{"formula": "LuAg2Al", "sg": "Fm-3m", "xc": "r²SCAN", "mean atomic volume [Å^3/atom]": 18.8}
{"formula": "monoclinic AuMgPd2", "sg": "C2/m, monoclinic", "xc": "GGA-PBEsol", "mean atomic volume [Å^3/atom]": 15.5}
{"formula": "Mg2HgZnS4", "sg": "R3m", "xc": "GGA-PBEsol", "remark": "doubtful", "direction-averaged optical dielectric constant": 5.761, "n_∞ (orientational average)": 2.400}
{"formula": "monoclinic S3SeSnZn2", "sg": "Cm, monoclinic", "xc": "r²SCAN", "calculated E_g (direct) [eV]": 1.938}
{"formula": "cubic PRhTi", "sg": "F-43m, cubic", "xc": "DFT-LDA", "remark": "without LO-TO splitting", "top zone-centre optical mode [cm^-1]": 294}
{"formula": "monoclinic Cu2In2SSe3", "sg": "C2, monoclinic", "xc": "MS1", "remark": "doubtful: the gap is so narrow that the bands may be crossed or inverted", "calculated electronic band gap [eV]": 0.06, "experiment": "CuInS0.5Se1.5 (alloy, I-42d): band gap 1.0 eV (film, spray pyrolysis)"}
{"formula": "monoclinic Ba2Cu2HfSe5", "sg": "C2/m, monoclinic", "xc": "WC", "remark": "doubtful: the gap is so narrow that the bands may be crossed or inverted", "calculated electronic band gap [eV]": 0.05}
{"formula": "tetragonal Cu2I4Zn", "sg": "I-42m, tetragonal", "xc": "evGW@r²SCAN", "calculated E_g (direct) [eV]": 3.472, "experiment": "Cu2I4Zn (I-42m): band gap 3.1 eV (film, optical absorption)"}
{"formula": "monoclinic La2NaS6Ta", "sg": "P2_1/c, monoclinic", "xc": "r²SCAN+D3(BJ)-ATM", "remark": "doubtful: it includes the strain energy of another functional's geometry", "enthalpy of formation [eV atom⁻¹]": -1.97}
{"formula": "Au2ZnSnS4", "sg": "I-42m", "case": "on the lattice of Ag2ZnSnS4", "xc": "optB88-vdW", "calculated electronic band gap [eV]": 0.00}
{"formula": "tetragonal GaNbO6Pb2", "sg": "I4/m, tetragonal", "xc": "GGA-PBEsol", "mean atomic volume [Å^3/atom]": 12.4}
{"formula": "tetragonal CuLi5", "sg": "P4/mmm, tetragonal", "xc": "r²SCAN", "mean atomic volume [Å^3/atom]": 17.5}